Simulation summary

Calculations on BIn₃P₄ [P4̄3m] (external pressure of 2 GPa) with GLLB-SC yield a calculated smallest direct gap of 1.575 eV.
With GGA-PBE, we obtain for Al₆IrPt₃ [P3m1] a density of states within about 0.2 eV of the Fermi level of 0.256 states/eV per atom.
Calculations on Ag₃VO₄ (silver orthovanadate) [P1̄] (under biaxial strain of +2% in the (001) plane) with r2SCAN meta-GGA yield a volume of 14.7 Å³ per atom. When unstrained Ag3VO4 (C2/c) is measured, the volume is 14.58 Å³/atom (100 K, diffraction).
With GGA-PBE, we obtain for O₂₅P₆Si₅ [R3̄] (+3.6% (0001) biaxial strain, out-of-plane dimension fixed) (remark: doubtful) an energy relative to the unstrained cell of 16.48 meV/atom.